First-principles data

Q: What does HSE06 hybrid DFT give for Li2CuVSe2S2 in Cmm2?
A: The computed band gap is 2.0 eV.

Task: estimate the r²SCAN+rVV10 result for AgCuGa2Te2Se2 in C2.
Answer: computed band gap 0.6 eV

Task: estimate the HSE06 hybrid DFT result for trigonal MnMgTeO<sub>6</sub> in P-31c.
Answer: computed band gap 4.2 eV

Task: estimate the r2SCAN meta-GGA result for Cu3SnP7 in P21/m.
Answer: computed band gap 0.7 eV

Task: estimate the HSE06 hybrid DFT result for monoclinic Bi<sub>2</sub>Ga<sub>3</sub>InNa<sub>4</sub>Sb<sub>14</sub> in Pm.
Answer: computed band gap 0.6 eV

Q: What does r2SCAN meta-GGA give for rhombohedral Bi<sub>3</sub>Pt<sub>2</sub>Sb in R-3?
A: The computed band gap is 0.0 eV.

Task: estimate the HSE06 hybrid DFT result for HgCdAsP3 in C2.
Answer: computed band gap 0.9 eV

Q: What does HSE06+D3 give for rhombohedral PbPTe<sub>3</sub> in R-3?
A: The computed band gap is 1.3 eV.

Q: What does r²SCAN+U+rVV10 give for cubic NiO<sub>2</sub> in Fd-3m?
A: The computed band gap is 1.8 eV.

Task: estimate the r2SCAN meta-GGA result for cubic AlZn<sub>12</sub>K in Fm-3c.
Answer: computed band gap 0.0 eV

Q: What does r2SCAN meta-GGA give for MnSi in P4/mmm?
A: The computed band gap is 0.0 eV.
Experimentally, MnSi (P213) has a band gap of 0 eV (a metal, no gap).

Task: estimate the HSE06 hybrid DFT result for rhombohedral Ge<sub>13</sub>Te<sub>10</sub>S<sub>3</sub> in R3.
Answer: computed band gap 0.8 eV

Task: estimate the HSE06 hybrid DFT result for BN in Amm2.
Answer: computed band gap 1.9 eV
Experimentally, BN (hexagonal, P63/mmc) has a band gap of 6.4 eV (approximate).

Q: What does HSE06 hybrid DFT give for hexagonal Ca<sub>2</sub>Mg<sub>2</sub>CN<sub>4</sub> in P6<sub>3</sub>/mmc?
A: The computed band gap is 4.0 eV.

Task: estimate the TASK result for Be2B2O5 in C2.
Answer: computed band gap 9.2 eV

Q: What does HSE06 hybrid DFT give for triclinic ScYTe<sub>3</sub>Se in P-1?
A: The computed band gap is 0.8 eV.

Q: What does HSE06 hybrid DFT give for triclinic Nb<sub>4</sub>Ti<sub>5</sub>Al<sub>2</sub>Li<sub>4</sub>O<sub>25</sub> in P1?
A: The computed band gap is 3.9 eV.

Task: estimate the r²SCAN+U result for Cu2Zn3(AsO4)3 in P-1.
Answer: computed band gap 0.6 eV

Q: What does GW (G₀W₀@r²SCAN) give for trigonal Mo<sub>2</sub>ScS<sub>4</sub>Cl<sub>3</sub> in P312 (start: r²SCAN)?
A: The computed band gap is 2.0 eV.

Q: What does r2SCAN meta-GGA give for monoclinic ordered Ta<sub>0.5</sub>Nb<sub>0.5</sub>O<sub>2</sub> in C2/m?
A: The computed band gap is 0.3 eV.

Q: What does HSE06 hybrid DFT give for tetragonal Pb<sub>4</sub>BaO<sub>5</sub> in P4/n?
A: The computed band gap is 2.8 eV.

Q: What does r2SCAN meta-GGA give for cubic Be<sub>2</sub>CoGe in Fm-3m?
A: The computed band gap is 0.0 eV.

Task: estimate the HSE06 hybrid DFT result for orthorhombic GeS in Cmcm.
Answer: computed band gap 0.7 eV
Measurements on GeS (Pnma) find a band gap of 1.59 eV (single crystal, room-temperature absorption).

Q: What does DD-r²SCANH with spin-orbit coupling give for trigonal IrNaSe<sub>2</sub> in P-3m1?
A: The computed band gap is 1.7 eV.